Simulation summary

* tetragonal NiCuAl (I4mm): MACE-MPA-0 (machine-learned potential) V/N 12.1 A^3/atom
* orthorhombic TaWMo₂As₂P₂ (Pmm2), 2 + 2 superlattice: r2SCAN meta-GGA density ρ 10.23 g/cm^3, mean NN distance 2.500 Å, a-axis lattice constant 3.298 Å, lattice constant b 13.23 Å, c-axis length 5.721 Å, average distance between P and its 6 nearest neighbours 2.480 Å
* tetragonal Sr₂TiSnO₆ (P4/mmm): DFT-LDA (remark: doubtful) harmonic mean of the directional hole effective masses 1.044 m₀
* rutile germanium(IV) oxide (P4₂/mnm): GGA-PBE V/N 9.8 A^3/atom [measured: volume 9.22 Å³/atom (diffraction)]